DFT results

| formula | symmetry | case | theory | atomic volume [Å³/atom] | experiment |
|---|---|---|---|---|---|
| InB₅N₆ | Amm2 | - | SevenNet-0+D3(BJ) (machine-learned potential) | 11.1 | - |
| KSbO3 | R-3 | - | PET-OMAD-S (machine-learned potential) | 15.5 | volume 15.11 Å³/atom (diffraction) |
| C15 CaPd2 | Fd-3m | - | GGA-PBE | 19.5 | - |
| LaTaO₄ (lanthanum tantalate) | P4̄m2 | - | GGA-PBEsol | 12.3 | LaTaO4 (Cmc21): volume 13.61 Å³/atom (diffraction) |
| RbNb₂O₅ (rubidium niobium oxide) | Cmmm | - | GGA-PBEsol | 12.6 | - |
| NbW₂MoS₈ (niobium tungsten molybdenum sulfide) | P3m1 | - | GFN1-xTB (tight binding) | 17.0 | - |
| Pt₂NCl | P4̄m2 | - | MACE-MPA-0 (machine-learned potential) | 16.0 | - |
| Cs₂CrCl₄ (cesium tetrachlorochromate(II)) | I4/mmm | - | GGA-PBEsol | 29.8 | - |
| Ni₆BGa₂ | P6̄2m | - | r²SCAN | 10.6 | - |
| GeSiCSn | Pm | (010) biaxial strain, ε = -1% | GGA-PBEsol | 17.9 | - |
| erlichmanite (osmium disulfide) | - | - | r²SCAN | 15.0 | volume 14.79 Å³/atom (diffraction) |
| Hg2Sn | Fm-3m | - | GGA-PBEsol | 27.3 | - |
| Ca₃SiSe | Imma | - | r²SCAN | 30.9 | - |
| MgHgTe₂ (magnesium mercury telluride) | R3̄m | - | PET-MAD-S 1.6 (machine-learned potential) | 27.8 | - |
| delafossite LuAgO₂ | - | - | r²SCAN | 15.7 | - |
| Hf2Zr2Si3Ge | Pm | - | GGA-PBEsol | 17.2 | - |
| 24R-zinc sulfide | R3m | - | CHGNet 0.3.0+D3(BJ) (machine-learned potential) | 19.6 | ZnS (4-layer polytype, P63mc): volume 19.81 Å³/atom (diffraction) |
| TaMoCSi | R3m | - | PET-MAD-S 1.6 (machine-learned potential) | 13.3 | - |
| CuTiO₂ (copper titanium oxide) | R3m | - | GGA-PBEsol | 9.9 | - |
| Sr₅Bi₃ intermetallic | P6₃/mcm | uniaxial strain ε = +0.75% along [11̄00] | PET-OMAD-S (machine-learned potential) | 37.3 | - |
| FeCoO2 | P-3m1 | - | PET-OMat-S (machine-learned potential) | 10.2 | - |
| Ge₆TeSe₅ | Cm | uniaxial strain ε = +2.4% along [001] | MACE-MPA-0 (machine-learned potential) | 24.6 | - |
| Si3Ge5 | Pm | +2% biaxial strain in the (010) plane | GGA-PBE | 23.3 | - |
| Hg₅Zn₃S₇Se | P3m1 | (112̄0) biaxial strain, ε = -0.5% | Stillinger-Weber (force field) | 23.2 | - |